Simulation summary

With hybrid DFT (HSE06), we obtain for rhombohedral B2O6PtSr (R-3) a volume of 11.5 Å³ per atom. Calculations on TaPb2 (Fddd) with PET-OMat-S (machine-learned potential) yield a volume of 24.7 Å³ per atom. With DFT (LDA), we obtain for orthorhombic BrCoO (Pmmn) a volume of 14.7 Å³ per atom. As measured, TaRu (P4/mmm) has a volume of 15.96 Å³/atom (diffraction). Calculations on TaRu (Cmcm) with MACE-MPA-0 (machine-learned potential) yield a volume of 16.3 Å³ per atom.